We ran r2SCAN meta-GGA on Ta2GaSb3 [P-4m2] and found that its bulk modulus is 127 GPa.
When tetragonal Sc2TiN3 [I4/mmm, No. 139] is calculated with r2SCAN meta-GGA, the bulk modulus is 235 GPa.
We ran r2SCAN meta-GGA on tetragonal Mg5Au4Bi [P4/mmm, No. 123] and found that its bulk modulus is 74 GPa.
When tetragonal Pt5ZnP [P4/mmm, No. 123] is calculated with r2SCAN meta-GGA, the bulk modulus is 233 GPa.
We ran r2SCAN meta-GGA on tetragonal FeCo4Ni4 [I4/mmm, No. 139] and found that its bulk modulus is 216 GPa.
When hexagonal LaNi3Si2 [P63/mmc, No. 194] is calculated with r2SCAN meta-GGA, the bulk modulus is 135 GPa.
When tetragonal ordered InAs0.5P0.5 [P-4m2, No. 115] is calculated with r²SCAN+rVV10, the bulk modulus is 65 GPa.
When orthorhombic YCo3Ni2 [Cmmm, No. 65] is calculated with r2SCAN meta-GGA, the bulk modulus is 150 GPa.
When tetragonal HfGeO4 [I41/amd, No. 141] is calculated with r2SCAN meta-GGA, the bulk modulus is 222 GPa. Experiment gives HfGeO4 (I41/a) a bulk modulus of 242 GPa.
When cubic Co21Ge2B6 [Fm-3m, No. 225] is calculated with DFT (PBEsol), the bulk modulus is 246 GPa.
When rhombohedral LuCu3S3 [R-3, No. 148] is calculated with r2SCAN meta-GGA, the bulk modulus is 86 GPa.
We ran r2SCAN meta-GGA on monoclinic Sc5GeSe5 [C2/m, No. 12] and found that its bulk modulus is 73 GPa.
When Rh4Sn3As [Pm] is calculated with r2SCAN meta-GGA, the bulk modulus is 140 GPa.
When cubic BaInO3 [Pm-3m, No. 221] is calculated with r2SCAN meta-GGA, the bulk modulus is 118 GPa.
When tetragonal In2GaAs3 [I-4m2, No. 119] is calculated with r2SCAN meta-GGA, the bulk modulus is 61 GPa.
We ran r2SCAN meta-GGA on orthorhombic ordered ZnSe0.25S0.75 [Pmn21, No. 31] and found that its bulk modulus is 75 GPa.
When orthorhombic Pd2Ga [Pnma, No. 62] is calculated with r2SCAN meta-GGA, the bulk modulus is 166 GPa.
We ran r2SCAN meta-GGA on cristobalite-type BAsO4 [I-4, No. 82] and found that its bulk modulus is 58 GPa. Measurements on it find a bulk modulus of 49 GPa (powder, high-pressure X-ray diffraction).
When rhombohedral CsK2Ag3As2 [R-3m, No. 166] is calculated with r²SCAN+rVV10, the bulk modulus is 28 GPa.
When orthorhombic KGaSb4 [Pnma, No. 62] is calculated with r²SCAN+rVV10, the bulk modulus is 26 GPa.
We ran r²SCAN+U on triclinic GdCuW2O8 [P-1, No. 2] and found that its bulk modulus is 119 GPa.
We ran r²SCAN+rVV10 on cubic GeTe and found that its bulk modulus is 54 GPa. In the lab, GeTe (R3m) shows a bulk modulus of 36.7 GPa (resonant ultrasound spectroscopy at room temperature).
When rhombohedral NaBS2 [R-3c, No. 167] is calculated with r2SCAN meta-GGA, the bulk modulus is 22 GPa.
We ran r2SCAN meta-GGA on tetragonal HfCoGa2 [I4mm, No. 107] and found that its bulk modulus is 155 GPa.